{"formula": "Al (110) (Fm-3m) on Ag₂BaGeS₄ (100) (I-42m)", "xc": "r2SCAN+rVV10", "remark": "this method failed a lab check: work of separation", "work of separation per unit area [J m-2]": 0.791}
{"formula": "Cmc21 HfGeTe4(010) on Fd-3m Si(100), fit 2", "xc": "r2SCAN+rVV10", "shortest interatomic distance across the interface [angstrom]": 2.59, "interface dipole (ID) [eV]": -0.592}
{"formula": "Xe (111) (Fm-3m) on B (10-11) (R-3m)", "xc": "r2SCAN+rVV10", "work of separation per unit area [J m-2]": 0.262, "shortest interatomic distance across the interface [angstrom]": 2.50, "interface dipole (ID) [eV]": -1.26}
{"formula": "BaTiF₆ (01-12) (R-3m)/Al₂O₃ (01-12) (R-3c) stack, fit 2", "xc": "r2SCAN+rVV10 with HSE06 band edges", "valence band offset of BaTiF₆ with respect to Al₂O₃ [eV]": -2.87, "conduction band offset of BaTiF₆ with respect to Al₂O₃ [eV]": -4.43}
{"formula": "HfSe₂/HfS₂ bilayer", "xc": "r2SCAN+rVV10", "adhesion energy [meV/Å^2]": 13.8, "interlayer separation [angstrom]": 3.37, "interfacial dipole shift [eV]": -0.00366}
{"formula": "Ti (10-10) contact to monolayer GaSe", "xc": "r2SCAN+rVV10 with HSE06 band edges", "remark": "the sheet didn't stay whole; this method failed a lab check: a barrier's change between two contacts, against spectra", "electron barrier height [eV]": 1.93, "hole barrier height [eV]": 1.06}
{"formula": "Hf₃Al₃C₅ (0001) (P6₃/mmc) on TiSi (110) (Pnma)", "xc": "r2SCAN+rVV10", "work of separation per unit area [J m-2]": 2.39, "shortest interatomic distance across the interface [angstrom]": 2.28, "work function of Hf₃Al₃C₅ minus that of TiSi [eV]": -1.33}
{"formula": "SrH₂ (100) (Pnma)/GaP (110) (F-43m) stack", "xc": "r2SCAN+rVV10 with HSE06 band edges", "valence band offset of SrH₂ with respect to GaP [eV]": -1.74, "conduction band offset of SrH₂ with respect to GaP [eV]": 0.261}
{"formula": "MoO₂ (101) (P4₂/mnm) on CaP (10-10) (P-62m)", "xc": "r2SCAN+rVV10", "shortest interatomic distance across the interface [angstrom]": 2.20, "interface dipole (ID) [eV]": 0.474}
{"formula": "TiNiSn (100) (F-43m) on NiO (100) (Fm-3m)", "xc": "r2SCAN+rVV10", "work of separation per unit area [J m-2]": 1.58, "shortest interatomic distance across the interface [angstrom]": 1.85, "interface dipole (ID) [eV]": -0.343}
{"formula": "BaCuScS₃", "sg": "Cmcm", "xc": "DFT-r2SCAN", "shear modulus μ [GPa]": 39, "Young modulus [GPa]": 98}
{"formula": "In₀.₉₃₇₅Ga₀.₀₆₂₅As₀.₉₃₇₅Sb₀.₀₆₂₅/In₀.₆₂₅Al₀.₃₇₅As₀.₇₅Sb₀.₂₅ heterojunction, (001) orientation, at the in-plane lattice constant of InAs", "xc": "HSE06 + spin-orbit coupling", "conduction band offset of In₀.₆₂₅Al₀.₃₇₅As₀.₇₅Sb₀.₂₅ with respect to In₀.₉₃₇₅Ga₀.₀₆₂₅As₀.₉₃₇₅Sb₀.₀₆₂₅ [eV]": 0.549, "valence band offset of In₀.₉₃₇₅Ga₀.₀₆₂₅As₀.₉₃₇₅Sb₀.₀₆₂₅ with respect to In₀.₆₂₅Al₀.₃₇₅As₀.₇₅Sb₀.₂₅ [eV]": -0.0385, "computed band gap Eg of In₀.₉₃₇₅Ga₀.₀₆₂₅As₀.₉₃₇₅Sb₀.₀₆₂₅ [eV]": 0.202, "computed band gap Eg of In₀.₆₂₅Al₀.₃₇₅As₀.₇₅Sb₀.₂₅ [eV]": 0.713}
{"formula": "FeSn₂ (110) (I4/mcm) on LaZn (111) (Pm-3m)", "xc": "r2SCAN+rVV10", "work of separation per unit area [J m-2]": 2.53, "shortest interatomic distance across the interface [angstrom]": 2.56, "work function of FeSn₂ minus that of LaZn [eV]": 1.02}
{"formula": "Mo₅Si₃ (110) (I4/mcm) on a NdCuS₂ (001) (P2₁/c) substrate", "xc": "r2SCAN+rVV10 with HSE06 band edges", "remark": "this method failed a lab check: a barrier's change between two metals on one substrate; 4f levels left out", "electron barrier height [eV]": 0.720, "hole barrier height [eV]": 1.35}
{"formula": "Al0.6875Ga0.3125As0.375P0.625/AlAs0.6875P0.3125 on GaAs(001)", "xc": "HSE06 + spin-orbit coupling", "conduction band offset of AlAs₀.₆₈₇₅P₀.₃₁₂₅ with respect to Al₀.₆₈₇₅Ga₀.₃₁₂₅As₀.₃₇₅P₀.₆₂₅ [eV]": -0.0239, "valence band offset of Al₀.₆₈₇₅Ga₀.₃₁₂₅As₀.₃₇₅P₀.₆₂₅ with respect to AlAs₀.₆₈₇₅P₀.₃₁₂₅ [eV]": 0.0930, "computed band gap Eg of Al₀.₆₈₇₅Ga₀.₃₁₂₅As₀.₃₇₅P₀.₆₂₅ [eV]": 1.86, "computed band gap Eg of AlAs₀.₆₈₇₅P₀.₃₁₂₅ [eV]": 1.93}
{"formula": "L12 ScAl3", "sg": "Pm-3m", "lab value": "shear modulus 68 GPa, Young's modulus 164.2 GPa (polycrystal, ultrasonic pulse echo)", "xc": "DFT-r2SCAN", "shear modulus μ [GPa]": 80, "Young modulus [GPa]": 186}
{"formula": "GeSe (100) (Pnma) on ScPtSb (110) (F-43m)", "xc": "r2SCAN+rVV10", "work of separation per unit area [J m-2]": 0.914, "shortest interatomic distance across the interface [angstrom]": 2.47, "interface dipole (ID) [eV]": 0.0582}
{"formula": "Ca₅P₃O₁₂F (0001) (P6₃/m)/MoTe₂ (0001) (P6₃/mmc) stack", "xc": "r2SCAN+rVV10 with HSE06 band edges", "valence band offset of Ca₅P₃O₁₂F with respect to MoTe₂ [eV]": -2.21, "conduction band offset of Ca₅P₃O₁₂F with respect to MoTe₂ [eV]": 4.13}
{"formula": "P21/c Sr2B2O5(001) on F-43m AlP(110)", "xc": "r2SCAN+rVV10", "work of separation per unit area [J m-2]": 1.66, "shortest interatomic distance across the interface [angstrom]": 1.87, "interface dipole (ID) [eV]": -3.90}
{"formula": "NbTe₂ (20-1) (C2/m) on MoC (11-20) (P-6m2), fit 4", "xc": "r2SCAN+rVV10", "work of separation per unit area [J m-2]": 1.34, "shortest interatomic distance across the interface [angstrom]": 2.70, "work function of NbTe₂ minus that of MoC [eV]": 0.576}
{"formula": "AuBr (001) (P4₂/ncm) on Ge (100) (Fd-3m)", "xc": "r2SCAN+rVV10", "work of separation per unit area [J m-2]": 0.309, "shortest interatomic distance across the interface [angstrom]": 3.04, "interface dipole (ID) [eV]": -0.448}
{"formula": "Ti₂AlC (0001) (P6₃/mmc) on Cs₂PtCl₆ (100) (Fm-3m), fit 2", "xc": "r2SCAN+rVV10", "shortest interatomic distance across the interface [angstrom]": 2.47, "interface dipole (ID) [eV]": 0.245}
{"formula": "Pm-3m SrHg(111) on P63/mmc Ru(0001)", "xc": "r2SCAN+rVV10", "work of separation per unit area [J m-2]": 2.46, "shortest interatomic distance across the interface [angstrom]": 2.81, "work function of SrHg minus that of Ru [eV]": -1.98}
{"formula": "P-3m1 Co2AlSi2(01-11) on Fm-3m Na2S(111), fit 2", "xc": "r2SCAN+rVV10 with HSE06 band edges", "remark": "this method failed a lab check: a barrier's change between two metals on one substrate", "electron barrier height [eV]": 1.52, "hole barrier height [eV]": 2.06}